Calculated properties

hybrid DFT (HSE06) predicts that Mn₄Co₈ZnIn₃ intermetallic (No. 221) has a calculated energy gap of 0.0 eV. DFT (LDA) gives K₂NbCl₂Br₄ (No. 12) a calculated energy gap of 0.0 eV. MS-PBEl predicts that ReB2 (P63/mmc) has a calculated energy gap of 0.0 eV. hybrid DFT (HSE06) gives LiYTi2O6 (R3) (+0.5% uniaxial strain along [11-20]) a calculated energy gap of 4.8 eV. BLYP predicts that Mn₂Mo intermetallic (No. 12) (remark: doubtful) has a calculated energy gap of 0.0 eV. CAM-B3LYP predicts that C20H14N4 (P-1) (at 3 GPa) has a calculated energy gap of 5.2 eV. hybrid DFT (HSE06) gives Al₃Ga₄N₄As₃ (No. 44) a calculated energy gap of 0.0 eV. hybrid DFT (HSE06) predicts that MgLi2SiS4 (I-42m) has a calculated energy gap of 4.3 eV. DFT (PBEsol) predicts that chromium iron gallium nitride (Cr₂FeGaN) (No. 123) has a calculated energy gap of 0.0 eV. DFT (PBEsol) predicts that manganese aluminum germanide (MnAlGe) (No. 59) (up-down-up-down spin configuration) has a calculated energy gap of 0.0 eV. Experiment gives MnAlGe (P4/nmm) a band gap of 0 eV (metallic, no gap). HSEsol predicts that PdAu₄ intermetallic (No. 71) has a calculated energy gap of 0.0 eV. DFT (r2SCAN) predicts that Na4GaCl5 (C2/m) has a calculated energy gap of 4.0 eV.